Formula	Space group	System	Method	Remark	Result	measured
14H-SiC	P3m1	-	PBEsol	-	atomic volume 10.4 Å3/atom	volume 10.35 Å³/atom (diffraction)
Mo7W	Im-3m	-	PBEsol	doubtful	DOS within ~0.2 eV of EF 0.553 states/eV per atom	-
hexagonal Co9Rh2Ir	P-62m, no. 189	+2.25% (0001) biaxial strain, out-of-plane dimension fixed	LDA	-	net magnetization 1.34 Bohr magnetons per atom	-
HgCdSTe	R3m	at 1 GPa	PBE	-	calculated E_gap 0.00 eV	-
PtNi3Si4	Pm	at 7.5 GPa	PET-OMat-S (machine-learned potential)	-	atomic volume 12.5 Å3/atom	-
orthorhombic In7EuRb2	Cmcm, no. 63	-	PBE+U	-	ΔEf -0.24 eV atom⁻¹	-
wurtzite indium phosphide	P63mc, no. 186	-	r2SCAN	doubtful: it includes the strain energy of another functional's geometry	ΔEf -0.38 eV atom⁻¹	InP (F-43m): formation enthalpy -75 kJ/mol, or -0.39 eV/atom (298 K, thermochemical tables)
InBPAs	R3m	at 7.5 GPa	PBEsol	-	calculated E_gap 0.00 eV	-
monoclinic NbTaO5	Pm, no. 6	+1.6% (001) biaxial strain, out-of-plane dimension fixed	PBEsol	-	energy difference ΔE with respect to the unstrained lattice 11.70 meV per atom; mean in-plane stress σ∥ (positive = tensile) 8.301 GPa	-
rock salt germanium selenide	-	-	WC	-	atomic volume 21.6 Å3/atom	GeSe (Pnma): volume 22.91 Å³/atom (diffraction)
rhombohedral titanium aluminide	R-3m, no. 166	-	PBEsol	-	atomic volume 16.3 Å3/atom	-
tetragonal ordered PbHf0.5Zr0.5O3	P4/mmm, no. 123	-	PBEsol	-	a 4.125 angstrom; cell parameter along the c axis 8.252 angstrom; ρ 9.228 g/cm3; mean nearest-neighbor separation 2.228 angstrom	-